| Compound | Symmetry | Case | measured | Theory | Remark | Result |
|---|---|---|---|---|---|---|
| ferroelectric TaLiO3 | R3c | under uniaxial strain of -3% in the [0001] direction | - | PET-OMat-S (machine-learned potential) | - | E_strained − E_unstrained 6.382 meV per atom; σ (uniaxial, tension positive) -6.278 GPa |
| SnZrTe | P4/nmm | - | - | PBEsol | - | electrical resistivity at 300 K 31.3 μΩ-cm |
| SrPH | R3m | - | - | PBEsol | - | cell volume per atom 19.9 Å³ per atom |
| VAu2 | Immm | - | - | HSE06 | not the ground state; doubtful: it relaxed to a cell whose proportions differ from the given one's by over 8% | ΔH_f -0.28 eV/atom |
| ordered Hf0.5Zr1.5Ag | P4mm | - | - | PBEsol | - | DOS within ~0.2 eV of E_F 0.613 states/eV per atom; G_VRH 44.79 GPa; Young's modulus (Voigt–Reuss–Hill average) 119.0 GPa; C11 175.1 GPa; C12 60.80 GPa; C13 106.2 GPa |
| scheelite NbLuO4 | - | +0.5% (001) biaxial strain | - | r²SCAN+D3(BJ)-ATM | - | mean high-frequency relative permittivity 4.579; long-wavelength index of refraction (isotropic average) 2.140; Δn (n_e − n_o) -0.082 |
| post-perovskite PtCaO3 | - | - | volume = 11.40 Å³/atom (diffraction) | r²SCAN | - | cell volume per atom 11.5 Å³ per atom |
| NbScSrBaO6 | Cm | - | - | r²SCAN | - | ΔH_f -3.42 eV/atom |
| Sr3STe2 | P-3m1 | - | - | MGGAC | - | reciprocal of the direction-averaged inverse hole effective mass 0.508 m_e |
| HgBe3Te4 | P-43m | +3% (110) biaxial strain | - | LDA | - | cell volume per atom 25.2 Å³ per atom |
| AlSc2N | P63/mmc | - | - | PBEsol | - | DOS within ~0.2 eV of E_F 0.573 states/eV per atom; G_VRH 78.92 GPa; Young's modulus (Voigt–Reuss–Hill average) 191.7 GPa; C11 220.6 GPa; C12 64.13 GPa; C13 51.98 GPa |
| Ta2PtS4Se2 | C2/m | - | - | HSE06+D3(BJ) | - | theoretical bandgap energy 0.00 eV |
| Hf2Ir | P4/mmm | - | - | PBEsol | - | K_0 165 GPa |
| InKSi2O6 | C2/c | - | - | MACE-MPA-0 (machine-learned potential) | - | K_0 100 GPa |
| GaZn2PN4 | I-4 | - | - | PBEsol | - | C13 158.2 GPa; C33 277.4 GPa; C44 147.1 GPa; isotropic Poisson ratio (VRH) 0.275; v_L (polycrystal) 7.710 km s⁻¹; aggregate shear-wave velocity V_S 4.296 km s⁻¹ |
| ZnMg3O2S2 | Pmm2 | - | - | SevenNet-0 (machine-learned potential) | - | cell volume per atom 14.4 Å³ per atom |